{"compound": "cubic ordered InAs₀.₂₅P₀.₇₅", "space_group": "#215", "method": "HSE06", "computed maximum bandgap in the neighbourhood of the Fermi energy [eV]": 1.106, "computed energy gap between occupied and unoccupied states [eV]": 1.106}
{"compound": "SnGe7SSe7", "space_group": "Pm", "system": "neutral Se vacancy (site 4 of 7), 32-atom cell", "method": "HSEsol", "computed maximum bandgap in the neighbourhood of the Fermi energy [eV]": 1.010, "computed energy gap between occupied and unoccupied states [eV]": 1.010}
{"compound": "Cd4S3Te", "space_group": "P3m1", "method": "HSE06", "computed maximum bandgap in the neighbourhood of the Fermi energy [eV]": 0.710, "computed energy gap between occupied and unoccupied states [eV]": 0.710}
{"compound": "trigonal GeSi₂", "space_group": "#156", "method": "PBEsol", "computed maximum bandgap in the neighbourhood of the Fermi energy [eV]": 0.441, "computed energy gap between occupied and unoccupied states [eV]": 0.441}
{"compound": "Si5GeN8", "space_group": "I-4", "system": "In substituting for Si (site 2 of 2), 20% In", "method": "PBE+D3(BJ)", "computed maximum bandgap in the neighbourhood of the Fermi energy [eV]": 2.239, "computed energy gap between occupied and unoccupied states [eV]": 0.000}
{"compound": "MgCd2ZnS4", "space_group": "Pm", "method": "HSE06@PBE", "computed maximum bandgap in the neighbourhood of the Fermi energy [eV]": 2.669, "computed energy gap between occupied and unoccupied states [eV]": 2.669}
{"compound": "trigonal MoSeTe₃W", "space_group": "#164", "system": "S on the Te site (site 2 of 3), 1/18 substitution", "method": "PBE0@PBE", "remark": "doubtful: the step to a band edge, which was taken from another method's bands, may not hold here", "computed maximum bandgap in the neighbourhood of the Fermi energy [eV]": 1.414, "computed energy gap between occupied and unoccupied states [eV]": 1.414}
{"compound": "8H-zinc(II) sulfide", "method": "HSE06@PBE", "computed maximum bandgap in the neighbourhood of the Fermi energy [eV]": 3.450, "computed energy gap between occupied and unoccupied states [eV]": 3.450, "measured": "band gap 3.83 eV (8H)"}
{"compound": "orthorhombic AlAsGaP", "space_group": "#25", "system": "In on the Al site, 1/8 substitution", "method": "PBEsol", "computed maximum bandgap in the neighbourhood of the Fermi energy [eV]": 1.115, "computed energy gap between occupied and unoccupied states [eV]": 1.115}
{"compound": "GeSiO4", "space_group": "Pmn21", "method": "r2SCAN", "computed maximum bandgap in the neighbourhood of the Fermi energy [eV]": 3.691, "computed energy gap between occupied and unoccupied states [eV]": 3.691}
{"compound": "Ga2AlSb3", "space_group": "C2221", "system": "Mg substituting for Ga (site 1 of 2), 6.25% Mg", "method": "r2SCAN", "computed maximum bandgap in the neighbourhood of the Fermi energy [eV]": 0.859, "computed energy gap between occupied and unoccupied states [eV]": 0.000}
{"compound": "zincblende titanium(IV) carbide", "method": "HSE06", "computed maximum bandgap in the neighbourhood of the Fermi energy [eV]": 1.095, "computed energy gap between occupied and unoccupied states [eV]": 1.095}
{"compound": "CuAu-type In₀.₅Ga₀.₅P", "system": "Pb on the In site, 1/8 substitution", "method": "WC", "computed maximum bandgap in the neighbourhood of the Fermi energy [eV]": 0.398, "computed energy gap between occupied and unoccupied states [eV]": 0.000, "measured": "undoped In0.5Ga0.5P (alloy, F-43m): band gap 1.9 eV (298 K, direct, random alloy (disordered Ga/In))"}
{"compound": "vacancy-ordered double perovskite caesium hexachloroplatinate", "system": "neutral Pt vacancy, cell size N_atoms = 36", "method": "r2SCAN", "computed maximum bandgap in the neighbourhood of the Fermi energy [eV]": 1.367, "computed energy gap between occupied and unoccupied states [eV]": 1.367, "measured": "undoped Cs2PtCl6 (Fm-3m): optical gap 2.16 eV (powder)"}
{"compound": "monoclinic BGa₂P₃", "space_group": "#9", "system": "S on the P site (site 2 of 3), 1/18 substitution", "method": "optB88-vdW", "computed maximum bandgap in the neighbourhood of the Fermi energy [eV]": 1.079, "computed energy gap between occupied and unoccupied states [eV]": 0.000}
{"compound": "2H-copper(I) gallium oxide", "space_group": "#194", "system": "neutral Cu-on-Ga antisite defect, cell size N_atoms = 32", "method": "PBE0", "computed maximum bandgap in the neighbourhood of the Fermi energy [eV]": 1.296, "computed energy gap between occupied and unoccupied states [eV]": 1.253, "net spin magnetic moment per cell [μB]": 2, "highest spin moment of any atom [μB]": 0.939, "measured": "undoped CuGaO2 (delafossite): optical gap 3.6 eV (direct absorption edge)"}
{"compound": "rhombohedral CaO₂₄P₆Ti₄", "space_group": "#148", "method": "PBE", "computed maximum bandgap in the neighbourhood of the Fermi energy [eV]": 2.965, "computed energy gap between occupied and unoccupied states [eV]": 2.965}
{"compound": "trigonal MoSe₃TeW", "space_group": "#156", "system": "neutral Se-on-Te antisite defect, cell size N_atoms = 24", "method": "HSE06", "computed maximum bandgap in the neighbourhood of the Fermi energy [eV]": 1.168, "computed energy gap between occupied and unoccupied states [eV]": 1.168}
{"compound": "Zn2SeTe", "space_group": "R3m", "method": "SCAN", "computed maximum bandgap in the neighbourhood of the Fermi energy [eV]": 0.906, "computed energy gap between occupied and unoccupied states [eV]": 0.906, "measured": "ZnSe0.5Te0.5 (alloy, F-43m): band gap 2.12 eV"}
{"compound": "Ga5PAs4", "space_group": "Cm", "method": "PBE0", "computed maximum bandgap in the neighbourhood of the Fermi energy [eV]": 2.287, "computed energy gap between occupied and unoccupied states [eV]": 2.287, "measured": "Ga5PAs4 (alloy, F-43m): band gap 1.62 eV (300 K)"}
{"compound": "orthorhombic As₆BGa₅", "space_group": "#25", "system": "Sb on the As site (site 4 of 4), 1/12 substitution", "method": "HSE06@PBE", "computed maximum bandgap in the neighbourhood of the Fermi energy [eV]": 1.003, "computed energy gap between occupied and unoccupied states [eV]": 1.003}
{"compound": "trigonal ordered InP₀.₅As₀.₅", "space_group": "#156", "method": "HSEsol", "computed maximum bandgap in the neighbourhood of the Fermi energy [eV]": 0.936, "computed energy gap between occupied and unoccupied states [eV]": 0.936}
{"compound": "Mg4ZnO5", "space_group": "R-3m", "system": "neutral Zn-on-Mg antisite (site 2 of 2), 40-atom cell", "method": "r2SCAN", "computed maximum bandgap in the neighbourhood of the Fermi energy [eV]": 4.122, "computed energy gap between occupied and unoccupied states [eV]": 4.122}
{"compound": "stishovite (SiO2)", "space_group": "P42/mnm", "system": "P substituting for O, 1 in 16", "method": "PBE", "computed maximum bandgap in the neighbourhood of the Fermi energy [eV]": 1.311, "computed energy gap between occupied and unoccupied states [eV]": 0.837, "measured": "undoped SiO2 (P42/mnm): optical gap 8.75 eV (single crystal, 290 K, optical absorption threshold)"}